First-principles data

According to rVV10, Sn5GeAs6 [Cm, no. 8] has a volume of 28.6 Å³ per atom. At the DFT-HSE06 level, SnSi3 [Imm2, no. 44] (uniaxial strain ∥ [001]: +0.8%) shows a volume of 23.4 Å³ per atom. According to optB88-vdW, CaPt4Ag [F-43m] has a volume of 18.2 Å³ per atom. Measurements on Hf3N4 (I-43d) find a volume of 10.75 Å³/atom (diffraction). At the Hartree-Fock+SOC level, Hf3N4 (trihafnium tetranitride) [Pnma, no. 62] shows a volume of 12.7 Å³ per atom. According to OFR2, Mg3GaN [Pm-3m, no. 221] has a volume of 15.2 Å³ per atom. At the SevenNet-0 (machine-learned potential) level, Ir5Pt [Cmmm, no. 65] shows a volume of 14.8 Å³ per atom. At the CHGNet 0.3.0 (machine-learned potential) level, CaYIrRh3 [R3m, no. 160] shows a volume of 18.2 Å³ per atom. According to HSE06+D3(BJ), Hf3S4Te2 [C2/m, no. 12] (under biaxial strain of -1% in the (100) plane) has a volume of 24.2 Å³ per atom. According to rigid-ion Morse (force field), Al2ZrO5 [Cmcm, no. 63] has a volume of 11.2 Å³ per atom. At the DFT-PBEsol level, Ca2Cu [I4/mmm, no. 139] shows a volume of 27.2 Å³ per atom. According to DFT-r2SCAN, SrYB2O6 [R-3] has a volume of 13.3 Å³ per atom. According to DFT-r2SCAN, PrAgO [P4/nmm, no. 129] has a volume of 20.2 Å³ per atom. At the r2SCAN+D3(BJ)-ATM level, La4TeSe3At4 [Cm] shows a volume of 40.4 Å³ per atom. According to PET-OMat-S (machine-learned potential), Cs3KAu2AsP [Pm, no. 6] (under biaxial strain of +1% in the (001) plane) has a volume of 36.5 Å³ per atom. At the DFT-HSE06 level, Ti2MoAlN2 [Imm2, no. 44] (at a pressure of 8 GPa) shows a volume of 11.4 Å³ per atom. At the DFT-PBEsol level, Nb2InC (niobium indium carbide) [R3m, no. 160] shows a volume of 15.4 Å³ per atom. In experiments on unstrained CaO (Fm-3m), the volume is 13.97 Å³/atom (293 K, diffraction). According to DFT (LDA), rocksalt burnt lime (under biaxial strain of +1.6% in the (111) plane) has a volume of 13.3 Å³ per atom. At the PET-MAD-S 1.6 (machine-learned potential) level, TiTa2Si2C5 [P3m1] shows a volume of 12.4 Å³ per atom. According to MACE-MPA-0 (machine-learned potential), ZrRuNiZn [F-43m] has a volume of 15.0 Å³ per atom. At the DFT-r2SCAN level, Sr3Ca3As4P2 [P-62m] shows a volume of 27.9 Å³ per atom. In the lab, ZrO2 (P21/c) shows a volume of 11.73 Å³/atom (298 K, diffraction). According to PET-OMat-S (machine-learned potential), antipolar orthorhombic zirconium(IV) oxide has a volume of 11.5 Å³ per atom. At the DFT (LDA) level, SrCa2O3 [P-3m1, no. 164] shows a volume of 14.1 Å³ per atom. According to PBEsol0, LiAuH2 [R-3m] (-1% uniaxial strain along [11-20]) has a volume of 10.2 Å³ per atom. At the DFT-r2SCAN level, Ti4TaW3Al2 [P4mm, no. 99] shows a volume of 16.3 Å³ per atom. At the OFR2 level, Zr2Fe2Al [C2/m, no. 12] shows a volume of 15.8 Å³ per atom. According to DFT-HSE06, CuHfAs2 [R-3m, no. 166] has a volume of 18.9 Å³ per atom. At the DFT-HSE06 level, Ta2Zr2CN [P3m1] shows a volume of 14.9 Å³ per atom. According to r2SCAN0, Cd2Sn3O8 [C2/m] has a volume of 13.3 Å³ per atom. At the DFT-PBEsol level, Tl2FBr [R-3m] shows a volume of 26.9 Å³ per atom. At the r2SCAN+D3(BJ) level, In3C2 [R-3m, no. 166] shows a volume of 15.9 Å³ per atom. According to mBEEF, Zr2Te [P-3m1, no. 164] has a volume of 24.2 Å³ per atom. According to optB88-vdW, Sc3Sb2Se [Immm, no. 71] has a volume of 23.9 Å³ per atom.